DFT results

We ran DFT-PBE on ordered Hf₀.₅Zr₀.₅O₂ (I4₁/a) ((001) biaxial strain, ε = +4.5%) and found that its V/N is 12.2 Å^3/atom. When alpha-WP₂ is calculated with DFT-PBE, the V/N is 14.8 Å^3/atom. Experiment gives it a volume of 14.60 Å³/atom (diffraction). We ran SevenNet-0 (machine-learned potential) on Nb₂Se₅ (I4/mmm) (at 4 GPa) and found that its V/N is 37.2 Å^3/atom. We ran BLYP on Cu (Fm-3m) and found that its V/N is 12.4 Å^3/atom. Measurements on it find a volume of 11.81 Å³/atom (diffraction). We ran PET-MAD-S 1.6 (machine-learned potential) on Y₂PCl₃ (P4/mmm) ((100) biaxial strain, ε = -1.5%) and found that its V/N is 26.4 Å^3/atom. We ran GFN1-xTB (tight binding) on SiC (P6₃/mmc) and found that its V/N is 15.5 Å^3/atom. When SiC (51-layer polytype, R3m) is measured, the volume is 10.34 Å³/atom (diffraction). We ran r²SCAN+rVV10 on YPb2TaO6 (Amm2) (+4.5% uniaxial strain along [010]) and found that its V/N is 15.7 Å^3/atom. We ran DFT (LDA) on wurtzite BP ((0001) biaxial strain, ε = +1%) and found that its V/N is 11.5 Å^3/atom. In the lab, unstrained BP (F-43m) shows a volume of 11.68 Å³/atom (diffraction). We ran DFT (LDA) on ordered Sn₀.₅Si₀.₅InO₃ (I4/m) and found that its V/N is 10.8 Å^3/atom. We ran PBE+D3(BJ) on AlB₅N₄P₂ (P3m1) and found that its V/N is 9.5 Å^3/atom. When LiO (P4₂/mmc) is calculated with MACE-MPA-0 (machine-learned potential), the V/N is 11.3 Å^3/atom. When LiO (P63/mmc) is measured, the volume is 8.37 Å³/atom (diffraction). We ran rev-vdW-DF2 on ordered Sn₀.₅Ge₀.₅S₀.₂₅Se₀.₇₅ (Pm) (at 3 GPa) and found that its V/N is 23.0 Å^3/atom. When AlBiLaScO₆ (R3) is calculated with DFT-PBEsol, the V/N is 12.0 Å^3/atom. When Al₂LuLaO₆ (I-42m) (at 6 GPa) is calculated with DFT-PBE, the V/N is 10.4 Å^3/atom. We ran DFT-PBEsol on Ir₂FeMoB₂ (Pmn2₁) ((010) biaxial strain, ε = -2%) and found that its V/N is 11.1 Å^3/atom. We ran MACE-MPA-0 (machine-learned potential) on ordered Sc₀.₇₅Ga₀.₂₅N (R-3m) and found that its V/N is 11.0 Å^3/atom.